* LaSbS2F2 (Pmn21), +2.25% biaxial strain in the (001) plane: DD-r²SCANH calculated minimum direct energy gap 2.876 eV
* RbCsCl2 (P4/mmm): r²SCAN+D4 calculated minimum direct energy gap 5.896 eV
* KICl2 (R-3m): HSE03 calculated minimum direct energy gap 3.484 eV, orientationally averaged effective hole mass (harmonic average) 1.455 m0
* half-Heusler lithium zinc arsenide, +2% uniaxial strain along [110]: HSE06 calculated minimum direct energy gap 1.493 eV; vs measured: unstrained LiZnAs (F-43m): band gap = 1.51 eV (300 K, optical absorption edge)
* MoMgN2 (P63/mmc), +1.6% uniaxial strain along [11-20], other dimensions held: HSE06 calculated minimum direct energy gap 2.271 eV
* AlGa4BN6 (R3), +1% uniaxial strain along [0001]: DD-r²SCANH calculated minimum direct energy gap 4.559 eV
* beta-beryllia, -2% uniaxial strain along [110]: HSE06 calculated minimum direct energy gap 9.263 eV, E(ε) − E(0) 3.244 meV per atom, uniaxial stress σ (positive in tension) -7.331 GPa; vs measured: unstrained BeO (wurtzite, P63mc): band gap = 10.6 eV
* AgBa2LiAs2 (P-6m2): HSE06 calculated minimum direct energy gap 1.102 eV
* Mg2ZnO3 (I4/mmm): AM05 calculated minimum direct energy gap 3.261 eV
* Ca6Te2Se3 (C2/m): PBEsol calculated minimum direct energy gap 0.316 eV
* InScYN3 (P3m1), -3% biaxial strain in the (0001) plane: HSE06 calculated minimum direct energy gap 2.858 eV
* cubic barium silicide, +2% biaxial strain in the (111) plane: HISS calculated minimum direct energy gap 0.515 eV, E(ε) − E(0) 8.754 meV per atom, ⟨σ_∥⟩ (tension positive) 2.687 GPa; vs measured: BaSi2 (Pnma): smallest direct gap = 1.39 eV (film, 500 nm, 295 K, direct absorption edge from photocurrent spectrum)
* Zn4MgTe2Se3 (P1): HSE06 calculated minimum direct energy gap 2.468 eV
* ilmenite-type calcium tin oxide: HSE06 calculated minimum direct energy gap 5.029 eV
* SrBaF4 (P4/mmm): N12-SX calculated minimum direct energy gap 8.939 eV
* LiZn2AlSe4 (I-4): HSE06 calculated minimum direct energy gap 3.061 eV, orientationally averaged effective hole mass (harmonic average) 0.428 m0
* HgCuNaSiSSe3 (P1): HSE06 calculated minimum direct energy gap 1.466 eV
* Cd3MgS4 (R3m): HISS calculated minimum direct energy gap 2.954 eV
* TlHF2 (R-3m), -0.5% uniaxial strain along [0001]: DD-r²SCANH calculated minimum direct energy gap 7.675 eV
* Na3SeF (Pm-3m): GAM calculated minimum direct energy gap 1.994 eV
* InGaAlN3 (P3m1), at 10 GPa: LDA calculated minimum direct energy gap 1.079 eV
* 4H-carborundum: N12 calculated minimum direct energy gap 3.468 eV; vs measured: SiC (cubic, F-43m): smallest direct gap = 6.0 eV (300 K)
* baddeleyite-type hafnium dioxide, +3% uniaxial strain along [001]: evGW0@PBEsol calculated minimum direct energy gap 6.159 eV; vs measured: unstrained HfO2 (monoclinic, P21/c): smallest direct gap = 5.61 eV (powder, 300 K, diffuse reflectance)
* CuSrP (P63/mmc): HSE06 (remark: doubtful) calculated minimum direct energy gap 1.226 eV
* GaRbC2O6 (R-3), on the lattice of RbAlC2O6: DD-r²SCANH calculated minimum direct energy gap 9.350 eV
* AsSeCl (P3m1), +1.5% biaxial strain in the (0001) plane: HSE06+D3 calculated minimum direct energy gap 1.808 eV, E(ε) − E(0) 3.511 meV per atom, ⟨σ_∥⟩ (tension positive) 1.533 GPa
* Cd3Zn2SeTe4 (I-4m2): HSE06 calculated minimum direct energy gap 1.615 eV
* InGaAl4P2As4 (Cm), on the lattice of InGaAl4P2Sb4: HISS+SOC calculated minimum direct energy gap 1.625 eV
* BSiPN4 (R3), +4.5% biaxial strain in the (10-10) plane: HSE06 calculated minimum direct energy gap 5.642 eV
* disodium disulfide (P-1): B1WC calculated minimum direct energy gap 2.936 eV
* pyrite-type MgSe2: HSE06 calculated minimum direct energy gap 2.803 eV
* RbCsF2 (P4/mmm): DD-r²SCANH calculated minimum direct energy gap 10.94 eV